When TlPt2Se3 (space group P-3m1, #164) is calculated with r2SCAN+rVV10, the average volume per atom is 23.0 Å^3/atom.

When Pr2CoAlO6 (space group P2/c) is calculated with r2SCAN meta-GGA, the average volume per atom is 10.8 Å^3/atom.

When Cs2Zn3O4 (space group Ibam, #72) is calculated with HSE06 hybrid DFT, the average volume per atom is 17.4 Å^3/atom.

When Cs2CrI4 (space group P21/m, #11) is calculated with GGA-PBE, the average volume per atom is 52.1 Å^3/atom.

We ran GGA-PBE on Sr4Fe3SnO12 (space group Im-3) and found that its average volume per atom is 12.3 Å^3/atom.

We ran r2SCAN meta-GGA on NaY(CO3)2 (sodium yttrium carbonate) (space group P-6c2, #188) and found that its average volume per atom is 12.2 Å^3/atom.

Measurements on KO (Cmce) find a volume of 19.10 Å³/atom (diffraction). We ran GGA-PBE on KO (potassium peroxide) (space group Cmce, #64) and found that its average volume per atom is 19.7 Å^3/atom.

When TiFe2Al5 (space group I4/mmm, #139) is calculated with r2SCAN meta-GGA, the average volume per atom is 14.1 Å^3/atom.

We ran r2SCAN+U on Hg2Fe3O2F7 (space group C2/m) and found that its average volume per atom is 13.9 Å^3/atom.

We ran r2SCAN meta-GGA on FeRhF8 (space group C2/m, #12) and found that its average volume per atom is 15.4 Å^3/atom.

When Dy2Se3 (dysprosium(III) selenide) (space group Pnma, #62) is calculated with GGA-PBE, the average volume per atom is 24.6 Å^3/atom.

We ran r2SCAN+rVV10 on NaCaAs (space group Pnma, #62) and found that its average volume per atom is 26.0 Å^3/atom.

When In(OH)2F·H2O (space group Pc, #7) is calculated with r2SCAN+rVV10, the average volume per atom is 8.4 Å^3/atom.

We ran r2SCAN meta-GGA on Lu3Ga4Al5 (space group P4/mmm, #123) and found that its average volume per atom is 17.9 Å^3/atom.

We ran r2SCAN+U on SrMnO2 (space group Pmmn, #59) and found that its average volume per atom is 14.2 Å^3/atom.

We ran GGA-PBE on full-Heusler ScAu2Al and found that its average volume per atom is 17.9 Å^3/atom.

When Lu2RhAl2 (space group Immm) is calculated with GGA-PBE, the average volume per atom is 20.4 Å^3/atom.

When Gd2Ge2WSiO12 (space group C2) is calculated with r2SCAN+U, the average volume per atom is 11.7 Å^3/atom.

When SrNi2Si (space group Pmmn) is calculated with r2SCAN meta-GGA, the average volume per atom is 18.3 Å^3/atom.

When RaLa2U2O10 (space group R-3m) is calculated with r2SCAN meta-GGA, the average volume per atom is 14.9 Å^3/atom.

We ran r2SCAN+rVV10 on BiAl2AsO6 (space group P-3, #147) and found that its average volume per atom is 13.3 Å^3/atom.

We ran r2SCAN+rVV10 on Cs4SbCl (space group P4/mmm, #123) and found that its average volume per atom is 53.2 Å^3/atom.

We ran GGA-PBE on Rh2TiSi (space group Pnma, #62) and found that its average volume per atom is 14.5 Å^3/atom.

When S2O3Cl4 (space group P1, #1) is calculated with r2SCAN+D4, the average volume per atom is 21.4 Å^3/atom.